ordered Hf0.25Zr0.5Ti0.25O2 [P-4m2, #115] | SevenNet-l3i5 (machine-learned potential) | volume: 11.2 Å³/atom
TiSnO4 [P63mc, #186] | rigid-ion Morse (force field) | volume: 26.0 Å³/atom
beta-silicon nitride | PBEsol | volume: 10.6 Å³/atom; vs observed: volume 10.39 Å³/atom (150 K, diffraction)
Cs2Cu2Br3Cl3 [Fmm2] | PBEsol | volume: 27.5 Å³/atom
silicon disulfide (SiS2) [P6222, #180] | r2SCAN | volume: 26.3 Å³/atom; vs observed: SiS2 (I-42d): volume 21.34 Å³/atom (diffraction)
CdHgSe2 [P-4m2] | PET-MAD-S 1.6 (machine-learned potential) | volume: 29.3 Å³/atom
SnSi3 [R3m], +3% uniaxial strain along [0001] | RPBE | volume: 25.2 Å³/atom
dihafnium nitride (Hf2N) [P42/mnm, #136], +1.5% biaxial strain in the (001) plane | PET-MAD-S 1.6 (machine-learned potential) | volume: 15.6 Å³/atom
Hf3WO8 [Cmmm, #65] | PET-MAD-S 1.6 (machine-learned potential) | volume: 12.3 Å³/atom
ordered Cd0.5Zn0.5Te [P3m1, #156] | r²SCAN+D3(BJ) | volume: 31.0 Å³/atom
cubic BaMoO3, at 5 GPa | r2SCAN | volume: 12.9 Å³/atom
ordered Cd0.5Hg0.5Se0.5Te0.5 [R3m, #160] | PET-OMAD-S (machine-learned potential) | volume: 31.4 Å³/atom
PtFe [R-3m, #166], -3% biaxial strain in the (0001) plane | MEAM (force field) (remark: not the ground state) | volume: 13.2 Å³/atom; vs observed: unstrained PtFe (P4/mmm): volume 13.80 Å³/atom (diffraction)
SnPt2Se6 [P-3m1, #164], -0.8% uniaxial strain along [1-100] | PBE+D3(BJ) | volume: 21.6 Å³/atom
PbSnSb2 [R3m, #160] | PBE | volume: 32.1 Å³/atom
NbWSe2Te2 [P3m1, #156], +3.6% uniaxial strain along [1-100] | rev-vdW-DF2 | volume: 24.1 Å³/atom
Ti [P6/mmm] | GFN1-xTB (tight binding) | volume: 18.3 Å³/atom; vs observed: Ti (P63/mmc): volume 17.64 Å³/atom (diffraction)
KLaHf2O6 [Amm2] | AM05 | volume: 13.8 Å³/atom
ordered Mg0.5Zn0.5O [P3m1, #156] | PBE | volume: 12.3 Å³/atom
ordered Mg0.25Zn0.75O [Pmm2, #25], +1.5% biaxial strain in the (001) plane | SCAN | volume: 11.8 Å³/atom
CoFe [R-3m] | optB88-vdW | volume: 11.2 Å³/atom; vs observed: CoFe (Pm-3m): volume 11.66 Å³/atom (diffraction)
La2ScAlO6 [P4/mmm], at 2.5 GPa | PBEsol | volume: 11.8 Å³/atom
hexagonal cesium magnesium chloride [P63/mmc, #194], -0.75% uniaxial strain along [0001] | r²SCAN+rVV10 | volume: 27.1 Å³/atom
LiPbSi [P63/mmc] | AM05 | volume: 20.6 Å³/atom
ordered W0.25Mo0.75S1.25Se0.75 [Pm, #6], +1% uniaxial strain along [010] | PBE+D3(BJ) | volume: 18.4 Å³/atom
ordered Ga0.5Al0.5P0.5As0.5 [R3m, #160] | PBEsol+D3 | volume: 21.4 Å³/atom
spinel cadmium stannate | PBEsol | volume: 13.8 Å³/atom; vs observed: Cd2SnO4 (Pbam): volume 12.51 Å³/atom (diffraction)
ordered Sr0.5Ca0.5TaO3 [Imm2, #44] | PBE | volume: 13.0 Å³/atom
Cs2VPbI6 [Fm-3m, #225] | PBEsol | volume: 41.6 Å³/atom
ZrSi5C3Ge3 [P3m1, #156] | PBEsol | volume: 14.7 Å³/atom
sodium disilicate (Na2Si2O5) [P4/mmm, #123] | PBEsol | volume: 9.7 Å³/atom; vs observed: Na2Si2O5 (P21/c): volume 13.09 Å³/atom (diffraction)
PdAu [R-3m] | PBEsol | volume: 15.7 Å³/atom